DFT results

r2SCAN gives C₃O₈Ti [C2] (remark: doubtful) an electron effective mass m* of 2.73 mₑ.
HSE06 gives Sc8InGaAl2N12 [P-1] (-3% biaxial strain in the (001) plane) a computed E_gap of 1.73 eV.
PBE gives Sr2RuNbO6 [P4/mmm] (+3% biaxial strain in the (001) plane) a density of states within about 0.2 eV of the Fermi energy of 0.262 states/eV per atom, a spin polarisation of the electronic states near the Fermi level of -57.59 %, a largest on-site spin moment of 0.992 μ_B, an energy difference ΔE with respect to the unstrained lattice of 24.55 meV per atom and an average of the two in-plane principal stresses (tension taken as positive) of 9.802 GPa.
PET-MAD-S 1.6+D3(BJ) (machine-learned potential) predicts that marcasite FeS2 [Pnnm] (+0.8% uniaxial strain along [001]) (remark: without LO-TO splitting) has a highest optical phonon frequency at Γ of 457 1/cm. In experiments on unstrained FeS2 (Pnnm), the highest zone-centre phonon is 455 cm⁻¹ (Raman scattering).